DFT results

crystal; space group; case; theory; remark; result; measured
GaAlBi2; P3m1; -; PBEsol; doubtful; density of states within about 0.2 eV of the Fermi level 0.036 states/eV per atom; -
Al2Cu; P-3m1; (0001) surface, 6.2 Å film; optB88-vdW; doubtful; density of states within about 0.2 eV of the Fermi level 0.406 states/eV per atom; -
NbGeSb; P4/nmm; (100) surface, 5.5 Å film; PBE; -; density of states within about 0.2 eV of the Fermi level 0.896 states/eV per atom; -
CoAuTl2Al2; R-3m; (11-20) surface, 6.3 Å film; PBEsol; -; density of states within about 0.2 eV of the Fermi level 0.679 states/eV per atom; -
hcp Co; P63/mmc; -; LDA (VWN); -; "density of states within about 0.2 eV of the Fermi level 0.914 states/eV per atom; spin polarisation near the Fermi level -63.10 %; largest spin moment on one atom 1.645 μB"; ordered moment = 1.71 μB (powder, for Co)
TaNb2CN2; Immm; (010) surface, thickness t = 8.8 Å; vdW-DF-cx; -; density of states within about 0.2 eV of the Fermi level 0.473 states/eV per atom; -
RhPtAl2; P4/mmm; (110) surface, 4.4 Å film; PBEsol; -; density of states within about 0.2 eV of the Fermi level 0.520 states/eV per atom; -
FeCoNi; P3m1; (11-20) surface, thickness t = 8.0 Å; PBE; -; "density of states within about 0.2 eV of the Fermi level 0.939 states/eV per atom; spin polarisation near the Fermi level -66.31 %; largest spin moment on one atom 2.825 μB"; -
Pt2Si3; P6_3/mmc; -; optB88-vdW; -; density of states within about 0.2 eV of the Fermi level 0.312 states/eV per atom; -
RuCoAl2; P4/mmm; (110) surface, thickness t = 4.1 Å; LDA (VWN); -; density of states within about 0.2 eV of the Fermi level 1.510 states/eV per atom; -
TaNbC2; P4/mmm; -; LDA; -; "density of states within about 0.2 eV of the Fermi level 0.333 states/eV per atom; mean Fermi velocity 8.703 10⁵ m/s"; -
TaVH; Cm; (010) surface, thickness t = 4.8 Å; PBEsol; -; density of states within about 0.2 eV of the Fermi level 1.053 states/eV per atom; -
Ti2NbN3; C2/m; (100) surface, thickness t = 6.5 Å; PBE; -; density of states within about 0.2 eV of the Fermi level 0.454 states/eV per atom; -
V2CO2; I-4m2; -; PBE+D3(BJ); -; "density of states within about 0.2 eV of the Fermi level 0.768 states/eV per atom; spin polarisation near the Fermi level 48.55 %; largest spin moment on one atom 0.430 μB"; -
CrCoCu; Imm2; (100) surface, thickness t = 3.7 Å; optB88-vdW; doubtful; density of states within about 0.2 eV of the Fermi level 1.321 states/eV per atom; -
platinum dibismuthide; I4/mmm; (100) surface, thickness t = 5.1 Å; PBE; -; density of states within about 0.2 eV of the Fermi level 0.534 states/eV per atom; -
europium hexaboride; Pm-3m; -; r²SCAN+rVV10; doubtful; "density of states within about 0.2 eV of the Fermi level 0.275 states/eV per atom; spin polarisation near the Fermi level 83.65 %"; -
CuGaAl; F-43m; (110) surface, thickness t = 8.1 Å; PBEsol; doubtful; density of states within about 0.2 eV of the Fermi level 0.472 states/eV per atom; -
Ba2IrO4; I4/mmm; (001) surface, thickness t = 13.1 Å; LDA; -; density of states within about 0.2 eV of the Fermi level 0.480 states/eV per atom; -
marcasite-type nickel diantimonide; -; (010) surface, thickness t = 6.4 Å; PBE; -; density of states within about 0.2 eV of the Fermi level 0.898 states/eV per atom; -
NbNBr; P3m1; nanosheet, 3-layer slab; PBEsol; -; density of states within about 0.2 eV of the Fermi level 1.129 states/eV per atom; -
NiMg; Pm-3m; (110) surface, thickness t = 12.8 Å; PBE; -; density of states within about 0.2 eV of the Fermi level 0.531 states/eV per atom; -
InGaNAs; R3m; -; r2SCAN; -; density of states within about 0.2 eV of the Fermi level 0.263 states/eV per atom; -
CoFe; P-6m2; (11-20) surface, 7.4 Å film; r2SCAN; doubtful; density of states within about 0.2 eV of the Fermi level 2.322 states/eV per atom; -